Computed values

cobalt disilicide [I4/mmm] by r²SCAN => density of states within about 0.2 eV of the Fermi level 0.288 states/eV per atom, mean Fermi velocity 6.894 10⁵ m/s
ZnAg2GeH8 [P3m1] by MS2 => density of states within about 0.4 eV of the Fermi level 0.111 states/eV per atom
sulvanite Cu3NbS4 [P-43m] by PBEsol => lattice constant a 5.426 Å, density 4.281 g/cm³, mean distance to the nearest neighbour 2.316 Å [experiment: a = 5.5 Å (X-ray diffraction)]
Co5PtFeMn [Pmmm], +2% [010] uniaxial strain by PBE => volume 12.0 Å³/atom
AlCuIr [C2/m], under 4 GPa by PBE => density of states within about 0.2 eV of the Fermi level 0.523 states/eV per atom
InAu2 [P63/mmc] by PBEsol => density 15.19 g/cm³, mean distance to the nearest neighbour 2.777 Å, lattice constant a 4.740 Å, lattice constant c 5.716 Å, mean distance from the Au site to its first shell of neighbours 3.009 Å
CuAu-I-type PdMn by PBE (remark: not the ground state) => mean Fermi velocity 5.892 10⁵ m/s, spin polarisation near the Fermi level -37.97 %, largest spin moment on one atom 3.950 μB [experiment: PdMn (CuAuI type, P4/mmm): ordered moment 4.4 μB (for Mn, 298 K, neutron diffraction)]
ZnMgO2 [P4/mmm], -3% biaxial strain parallel to (001) by PBEsol => static dielectric constant 18.8